As measured, GdAlO3 (Pnma) has a Curie-Weiss temperature of -4.8 K. We ran HSE06 fit to orders on GdAlO3 perovskite (Pnma) (transition: Néel) and found that its mean-field Néel temperature by the fit to orders in HSE06 is 6 K, its Curie-Weiss temperature by the fit to orders in HSE06 is -4 K, its magnon bandwidth by the fit to orders in HSE06 is 1 meV and its magnon speed by the fit to orders in HSE06 is 0.2 km/s.